First-principles data

At the r2SCAN level, hexagonal SnInCa (P6<sub>3</sub>/mmc, No. 194) (P = 0.5 GPa) shows a lattice parameter a of 5.156 Å, a cell length c of 6.943 Å, a ρ of 5.685 g/cm^3, an avg. NN distance r<sub>NN</sub> of 3.133 Å, a shortest Sn nearest-neighbour distance of 2.977 Å and a longest Sn bond length in the first coordination shell of 3.472 Å.

At the HSE06 level, KAgC2N2 (R-3m) (remark: doubtful: two programs disagree under PBEsol) shows a lattice parameter a of 4.350 Å.

In experiments on As2S3 (P-1), a = 5.758, b = 8.717, c = 10.268 Å (single crystal, single-crystal X-ray diffraction, on the paper's own axes). In experiments on unstrained As2S3 (orpiment, monoclinic, P21/c), the density is 3.46 g/cm³. At the HSE06+D3 level, As2S3 (P-1) (+0.5% uniaxial strain along [010]) shows a lattice parameter a of 5.784 Å, a b-axis length of 8.897 Å, a cell length c of 10.60 Å, a ρ of 3.169 g/cm^3, an avg. NN distance r<sub>NN</sub> of 2.251 Å and a shortest S nearest-neighbour distance of 2.244 Å.

According to r²SCAN+rVV10, trigonal MnN<sub>2</sub>Se<sub>2</sub> (P-3m1, No. 164) has a lattice parameter a of 3.531 Å, a cell length c of 9.908 Å, a ρ of 3.738 g/cm^3, an avg. NN distance r<sub>NN</sub> of 1.929 Å, a shortest N nearest-neighbour distance of 1.108 Å and a longest N bond length in the first coordination shell of 1.108 Å.

According to PBE, orthorhombic Sn<sub>6</sub>Fe<sub>3</sub>La (Pmmn, No. 59) has a lattice parameter a of 4.394 Å, a b-axis length of 7.563 Å and a cell length c of 12.62 Å.

At the r2SCAN level, IrCr2SbO8 (Cmmm, orthorhombic) (+0.75% uniaxial strain along [001]) (remark: doubtful) shows a lattice parameter a of 6.356 Å, a b-axis length of 6.436 Å, a cell length c of 6.187 Å, a ρ of 7.165 g/cm^3, an avg. NN distance r<sub>NN</sub> of 1.955 Å and a shortest Cr nearest-neighbour distance of 1.954 Å.

According to r2SCAN, rhombohedral VFeSc<sub>2</sub>O<sub>6</sub> (R3, No. 146) ((0001)-plane biaxial strain: -1.6%) has a lattice parameter a of 5.112 Å, a cell length c of 14.17 Å, a ρ of 4.548 g/cm^3, an avg. NN distance r<sub>NN</sub> of 1.970 Å, a shortest O nearest-neighbour distance of 1.947 Å and a longest O bond length in the first coordination shell of 2.184 Å.

According to r2SCAN, cubic Co<sub>4</sub>MnTi (F-43m, No. 216) (remark: doubtful) has a lattice parameter a of 6.647 Å, a ρ of 7.657 g/cm^3 and an avg. NN distance r<sub>NN</sub> of 2.483 Å.